* ScTiFe4 (P-3m1, No. 164): DFT-PBE magnetic moment per atom 0.91 μ_B/atom
* NH4NiCl3 (I4/mcm, No. 140): DFT (r2SCAN) highest magnetic moment on any atom 1.53 μB, magnetisation μ0M 0.00 T, energy by which FM order is favored over the best competing order -205 meV per magnetic atom
* RbZn4As3 (P-6m2, No. 187): HSE06 with spin-orbit coupling calculated Eg 0.22 eV; vs experiment: RbZn4As3 (P4/mmm): band gap = 0.58 eV (polycrystal, Arrhenius fit of intrinsic resistivity above 595 K)
* CsRbO (Pnma, No. 62): hybrid DFT (HSE06) calculated smallest valence-to-conduction band separation at the same k-point 2.44 eV